DFT results

At the DFT (PBE) level, Pd3Pt [Pm-3m] (on the lattice of Fe3Pt) shows a theoretical bandgap energy of 0.00 eV.
At the DFT (PBEsol) level, NiAs-type molybdenum mononitride (-1% (0001) biaxial strain) shows a lattice strain perpendicular to the (0001) planes of 0.625 %.
At the PW91 level, a freestanding sheet of tin selenide (with the lattice vectors of GeSe) (remark: without LO-TO splitting) shows an ω_max(Γ) of 189 cm⁻¹.
According to SevenNet-0 (machine-learned potential), Ir1 Ni1 Si2 [Pmn21] (remark: doubtful: it relaxed to a cell whose proportions differ from the given one's by over 8%) has a min. optical phonon freq. at Γ (imag. as negative) of 75.18 cm⁻¹.
At the DFT (PBE) level, ilmenite NaSbO3 [R-3] shows a theoretical lowest direct bandgap of 2.780 eV. As measured, it has a band gap of 3.6 eV (ilmenite).
According to DFT (PBEsol), cobalt [Fm-3m] has a near-Fermi-level density of states (DOS, window half-width ≈ 0.2 eV) of 1.190 states/eV per atom, a Fermi-surface average of vF of 3.688 10⁵ m/s, an electron spin polarization in an energy window around EF of -73.49 % and a max. atomic spin moment ms of 1.680 Bohr magnetons. In the lab, Co (cubic close-packed (fcc), nanocrystalline, Fm-3m) shows an ordered moment of 1.8 μB (film, 21.6 nm, for Co, 300 K, SQUID magnetometry).
According to r2SCAN meta-GGA, Ge3 N2 P2 [Pm] (remark: doubtful: it includes the strain energy of another functional's geometry) has a formation energy from the elements of 0.17 eV per atom.
At the rSCAN level, Ca1 H1 Li1 O4 Si1 [P21] shows a theoretical bandgap energy of 5.63 eV.